Computed values

Q: What does DFT-r2SCAN give for an In(Ga) center in Al3Co3Ga (R-3m) (1 in 4)?
A: The density of states within about 0.4 eV of the Fermi level is 0.399 states/eV per atom, the spin polarisation near the Fermi level is 21.85 %, the net spin moment of the cell is 4.355 μB and the largest spin moment on one atom is 0.575 μB.

Q: What does DFT-PBEsol give for a neutral As vacancy (site 1 of 2) in Y4As3Sb (Cmmm) (32-atom cell)?
A: The density of states within about 0.4 eV of the Fermi level is 0.219 states/eV per atom.

Task: estimate the DFT-HSE06 result for a Va(Se)^0 center (site 3 of 6) in S2Se6TaW3 (Pm) (24-atom cell) (remark: doubtful: the average over energy may be far from the value at the Fermi level itself, and can even change the other way).
Answer: density of states within about 0.4 eV of the Fermi level 0.088 states/eV per atom

Q: What does r²SCAN+rVV10 give for a Cd(Au) center in AuBaGe (P2_13) (1 in 8)?
A: The density of states within about 0.4 eV of the Fermi level is 0.442 states/eV per atom.

Q: What does DFT-PBEsol give for a Zn(Al) center in AlCo2Ir2MgTi2 (P-4m2) (1 in 4)?
A: The density of states within about 0.4 eV of the Fermi level is 0.449 states/eV per atom, the spin polarisation near the Fermi level is 32.60 %, the net spin moment of the cell is 2.897 μB and the largest spin moment on one atom is 0.469 μB.

Task: estimate the DFT-PBEsol result for a Pd(Au) center (8-fold site) in Au3NbZr4 (P4/mmm) (1 in 12).
Answer: density of states within about 0.4 eV of the Fermi level 1.077 states/eV per atom

Task: estimate the r²SCAN+SOC result for a neutral In vacancy (4-fold site) in In2CuAu3Sn3 (P3m1) (36-atom cell).
Answer: density of states within about 0.4 eV of the Fermi level 0.355 states/eV per atom

Q: What does DFT (LDA) give for a Si(Mo)^0 center in MoSi (P4/nmm) (32-atom cell)?
A: The density of states within about 0.4 eV of the Fermi level is 0.374 states/eV per atom.

Task: estimate the DFT-r2SCAN result for Au4BaBi (F-43m).
Answer: density of states within about 0.4 eV of the Fermi level 0.303 states/eV per atom

Q: What does DFT-PBEsol give for an O(i)^0 center in Ga3Ge2Y3Zn (P31m) (27-atom cell)?
A: The density of states within about 0.4 eV of the Fermi level is 0.370 states/eV per atom.

Task: estimate the DFT-PBEsol result for a Mn(Cu)^0 center (4-fold site) in Cu2MnO5 (C2/m) (32-atom cell).
Answer: density of states within about 0.4 eV of the Fermi level 0.515 states/eV per atom, spin polarisation near the Fermi level 21.58 %, net spin moment of the cell 3.264 μB and largest spin moment on one atom 2.525 μB

Task: estimate the MS0 result for a Hf(Nb) center in Al3Nb2Pd (P6_3/mmc) (1 in 12).
Answer: density of states within about 0.4 eV of the Fermi level 0.453 states/eV per atom

Task: estimate the HISS result for PtAl4Si (R-3m).
Answer: density of states within about 0.4 eV of the Fermi level 0.277 states/eV per atom

Q: What does DFT-HSE06 give for a Va(Ca)^0 center in Al2CaLaSi2 (P-3m1) (24-atom cell)?
A: The density of states within about 0.4 eV of the Fermi level is 0.366 states/eV per atom.

Q: What does DFT-HSE06 give for AgLa3Pd2 (R-3c)?
A: The density of states within about 0.4 eV of the Fermi level is 0.739 states/eV per atom.

Task: estimate the HSE12s result for a Bi(Pd) center in L12 Cu3Pd (1 in 8).
Answer: density of states within about 0.4 eV of the Fermi level 0.208 states/eV per atom

Task: estimate the HISS result for TiAl3-type InPd3 (I4/mmm).
Answer: density of states within about 0.4 eV of the Fermi level 0.242 states/eV per atom

Task: estimate the revTPSS result for a neutral Mo vacancy in Ta2MoN3 (P-6m2) (24-atom cell).
Answer: density of states within about 0.4 eV of the Fermi level 0.317 states/eV per atom

Task: estimate the DFT-PBEsol result for Ge7Nb10 (P-31m).
Answer: density of states within about 0.4 eV of the Fermi level 0.523 states/eV per atom

Q: What does r²SCAN+SOC give for Bi5Hf4Sb3 (Fmm2) (remark: doubtful)?
A: The density of states within about 0.4 eV of the Fermi level is 0.339 states/eV per atom.

Task: estimate the DFT-PBEsol result for a neutral La interstitial in La2Rh2Au (P4/mbm) (30-atom cell).
Answer: density of states within about 0.4 eV of the Fermi level 0.625 states/eV per atom

Task: estimate the DFT-PBEsol result for cattierite (CoS2).
Answer: density of states within about 0.4 eV of the Fermi level 0.620 states/eV per atom, spin polarisation near the Fermi level 13.98 % and largest spin moment on one atom 0.705 μB
When it is measured, the ordered moment is 0.9 μB (pyrite, for Co, 2 K).

Task: estimate the DFT-r2SCAN result for Co2Rh (Fd-3m).
Answer: density of states within about 0.4 eV of the Fermi level 0.788 states/eV per atom, spin polarisation near the Fermi level -69.15 % and largest spin moment on one atom 2.084 μB

Task: estimate the OFR2 result for a Ge(Al) center in Al2Ni3Sr (P6/mmm) (1 in 12).
Answer: density of states within about 0.4 eV of the Fermi level 0.469 states/eV per atom